Simulation summary

Q: What does PBEsol give for TiPdGe in #189 (+1.6% [0001] uniaxial strain)?
A: The cell volume per atom is 15.3 Å3/atom.
In the lab, unstrained TiPdGe (P-62m) shows a volume of 15.52 Å³/atom (293 K, diffraction).

Task: estimate the SCAN result for Sc5HfN6 in C2/m (remark: doubtful: it includes the strain energy of another functional's geometry).
Answer: formation energy -2.25 eV atom⁻¹

Task: estimate the PBEsol result for V2RuIrRh8 in #12.
Answer: density of states within about 0.4 eV of the Fermi energy 0.923 states/eV per atom

Q: What does r2SCAN give for Ag3Sn in #44?
A: The formation energy is 0.06 eV atom⁻¹.
When Ag3Sn (Pmmn) is measured, the formation enthalpy is -16.8 kJ/mol (298 K).

Task: estimate the r2SCAN result for AgNi in P4/mmm.
Answer: density of states within about 0.2 eV of the Fermi energy 1.017 states/eV per atom, mean Fermi velocity ⟨v_F⟩ 3.395 10⁵ m/s, spin polarisation near the Fermi level -67.36 % and highest spin magnetic moment among all atomic sites 0.414 Bohr magnetons

Task: estimate the PET-MAD-S 1.6 (machine-learned potential) result for Ag2CdSiSTe3 in P1 (P1 order with 50% unlike pairs).
Answer: formation energy -0.30 eV atom⁻¹

Q: What does PBEsol+D3(BJ) give for CdZn4S2Se3 in #44 ((100) biaxial strain, ε = -3%)?
A: The CBM effective mass is 0.13 mₑ.

Q: What does r2SCAN give for ZnInGaSe3Te in P1 (+2.4% uniaxial strain along [100])?
A: The hole conductivity effective mass (directional harmonic mean) is 0.340 mₑ, the strain energy per atom is 1.541 meV per atom and the longitudinal stress in uniaxial tension (+) or compression (−) is 0.819 GPa.

Task: estimate the rVV10 result for CrSeBr in #12.
Answer: softest optical mode frequency at q = 0 (negative if unstable) 89.19 1/cm

Task: estimate the rev-vdW-DF2 result for Mo2VSe2Te4 in #156.
Answer: formation energy -0.38 eV atom⁻¹

Q: What does PBEsol give for Lu2Cu2SrPbS6 in #38?
A: The hole conductivity effective mass (directional harmonic mean) is 1.151 mₑ.

Task: estimate the TASK result for AlN in #225 (+0.75% [001] uniaxial strain).
Answer: calculated band gap 6.54 eV
Experimentally, unstrained AlN (wurtzite, P63mc) has a band gap of 6.0 eV (300 K).

Q: What does PBEsol give for RbIBr2 in R-3m (+1.2% uniaxial strain along [0001])?
A: The CBM effective mass is 0.77 mₑ.

Q: What does MACE-MPA-0 (machine-learned potential) give for LiAgC2 in #187 ((0001) biaxial strain, ε = +3%)?
A: The cell volume per atom is 18.9 Å3/atom.

Task: estimate the PBEsol result for MgYPd in #194.
Answer: formation energy -0.59 eV atom⁻¹

Task: estimate the PBEsol+DMFT result for BiVCl6 in #148.
Answer: max. long-lived d moment (PM state) 2.021 Bohr magnetons and max. instantaneous d moment 2.247 Bohr magnetons

Q: What does PET-OMat-S (machine-learned potential) give for RuCo4NiGa2 in R-3m?
A: The arithmetic mean of the Voigt and Reuss shear moduli is 40.88 GPa, the Hill Young's modulus E_H is 114.2 GPa, the single-crystal elastic constant C11 is 310.8 GPa, the single-crystal elastic constant C12 is 139.4 GPa, the single-crystal elastic constant C13 is 104.5 GPa and the single-crystal elastic constant C33 is 354.2 GPa.

Task: estimate the HSE06 result for Pd2Se3 in #166 (at p = 3 GPa).
Answer: density of states within about 0.2 eV of the Fermi energy 0.421 states/eV per atom

Task: estimate the r2SCAN+rVV10 result for Fe3CoNi8 in #65 ((001) biaxial strain, ε = +0.5%).
Answer: density of states within about 0.4 eV of the Fermi energy 0.521 states/eV per atom, spin polarisation near the Fermi level -47.45 % and highest spin magnetic moment among all atomic sites 3.125 Bohr magnetons

Q: What does PBEsol+DMFT give for CrGa in #221 (+1.6% [111] uniaxial strain)?
A: The max. long-lived d moment (PM state) is 2.923 Bohr magnetons and the max. instantaneous d moment is 3.327 Bohr magnetons.

Q: What does r2SCAN give for Y6AlN7 in #139?
A: The calculated band gap is 0.55 eV.

Task: estimate the r2SCAN result for Sr2ZrTiO6 in #14.
Answer: calculated E_g^dir 3.148 eV

Task: estimate the GW (G0W0 from PBE) result for C2N2S in #61.
Answer: calculated E_g^dir 6.690 eV

Q: What does LMBJ give for SrAgTeCl in P4/nmm?
A: The CBM effective mass is 0.31 mₑ.